| crystal | symmetry | system | method | remark | result | experiment |
|---|---|---|---|---|---|---|
| CaSnO3 | Pm-3m | in the unit cell of SrSnO3 | optB88-vdW | - | VRH shear modulus G 78.03 GPa; Young's modulus (Voigt–Reuss–Hill average) 191.8 GPa; elastic constant C11 238.2 GPa; elastic constant C12 57.73 GPa; elastic constant C44 70.81 GPa | unstrained CaSnO3 (Pnma): shear modulus = 88 GPa (powder, ultrasonic interferometry) |
| Ge2Si3 | R3m | +2% (0001) biaxial strain | PBEsol | doubtful: the gap is so narrow that the bands may be inverted | mh* (harmonic average over directions) 0.157 m0 | - |
| Al2S3 | Cc | - | HSE06@PBE | - | computed minimum vertical band gap 4.050 eV | Al2S3 (α, P61): band gap = 4.1 eV (300 K) |
| Ca2SnTiO6 | Amm2 | - | PBE | - | calculated density 4.377 g/cc; average nearest-neighbor distance 2.009 Å; cell length a 7.884 Å; lattice parameter b 5.637 Å; c 5.851 Å; average distance from the Ca site to its 5 nearest neighbors 2.513 Å | - |
| Sr2TiSnO6 | I4/m | +1.2% (001) biaxial strain | MACE-MPA-0 (machine-learned potential) | - | energy difference ΔE with respect to the unstrained lattice 3.073 meV/atom; average of the two in-plane principal stresses (tension taken as positive) 3.120 GPa | - |
| Li2PtOsO6 | R-3 | - | LDA | doubtful: it includes the strain energy of another functional's geometry | formation energy from the elements -1.50 eV atom⁻¹ | - |
| Sr2OsH6 | Fm-3m | - | PBE | - | V/N 12.4 Å^3/atom | - |
| Mo4SSe7 | P3m1 | +2% (0001) biaxial strain | HSE06@PBE | - | computed bandgap 0.72 eV | - |
| Ta3Al3C5 | P63/mmc | at 5 GPa | PBEsol | - | V/N 10.8 Å^3/atom | - |
| ZrSnS3Se | P3m1 | ε_[1-100] = -1.5%, uniaxial | PBE+D3(BJ) | - | V/N 22.5 Å^3/atom | - |
| Nb3Sn | Pm-3m | - | LDA | - | density of states within about 0.2 eV of the Fermi energy 0.996 states/eV per atom | - |
| La2ZnTi3O10 | I-4m2 | +0.8% (110) biaxial strain | PBE | - | energy difference ΔE with respect to the unstrained lattice 1.033 meV/atom; average of the two in-plane principal stresses (tension taken as positive) 1.869 GPa | - |
| CdHgZn2Te4 | Cm | ε_[010] = +3%, uniaxial | PBE | doubtful: the gap is so narrow that the bands may be inverted | electron band mass 0.03 m0 | - |
| Zr2CTl MAX phase | - | - | revPBE | - | density of states within about 0.2 eV of the Fermi energy 0.310 states/eV per atom | - |
| SnTe2O6 | Pa-3 | - | MACE-MPA-0 (machine-learned potential) | without LO-TO splitting | highest-frequency Γ mode without LO–TO splitting 756 1/cm | - |
| In5BN4P2 | P3m1 | +1% (0001) biaxial strain | SevenNet-0+D3(BJ) (machine-learned potential) | - | V/N 16.8 Å^3/atom | - |
| WReTe4 | - | two-dimensional structure | PBE | - | density of states within about 0.2 eV of the Fermi energy 0.337 states/eV per atom | - |
| Cs2AgCrCl6 | P-3m1 | +1% uniaxial strain along [11-20] | PBE | - | cell length a 7.378 Å; c 6.640 Å; calculated density 3.364 g/cc; average nearest-neighbor distance 2.677 Å; shortest bond length from Cl to its first coordination sphere 2.384 Å; longest Cl–neighbour distance in the first coordination sphere 2.385 Å | - |
| GeSi9C4 | Cm | +1.5% (100) biaxial strain | PBEsol | - | density of states within about 0.4 eV of the Fermi energy 0.129 states/eV per atom; energy difference ΔE with respect to the unstrained lattice 5.546 meV/atom; average of the two in-plane principal stresses (tension taken as positive) 4.191 GPa | - |
| YAgOSe | R3m | - | SevenNet-0 (machine-learned potential) | - | V/N 18.5 Å^3/atom | - |
| RuNbO4 | P21/c | - | SevenNet-0 (machine-learned potential) | without LO-TO splitting | highest-frequency Γ mode without LO–TO splitting 601 1/cm | - |
| TaW3S8 | Cm | biaxially strained by +2% in the (100) plane, cell otherwise fixed | PBE+D3(BJ) | - | average nearest-neighbor distance 2.423 Å; shortest bond length from Ta to its first coordination sphere 2.450 Å; longest Ta–neighbour distance in the first coordination sphere 2.486 Å | - |
| BaCaTi2O6 | P4mm | +2% biaxial strain in the (001) plane, other dimensions held | rigid-ion Morse (force field) | doubtful: it relaxed to a cell whose proportions differ from the given one's by over 8% | energy difference ΔE with respect to the unstrained lattice 10.72 meV/atom; average of the two in-plane principal stresses (tension taken as positive) 6.695 GPa | - |
| Cd5ZnS6 | P3m1 | +1% biaxial strain in the (0001) plane | Stillinger-Weber (force field) | - | energy difference ΔE with respect to the unstrained lattice 2.167 meV/atom; average of the two in-plane principal stresses (tension taken as positive) 1.421 GPa | - |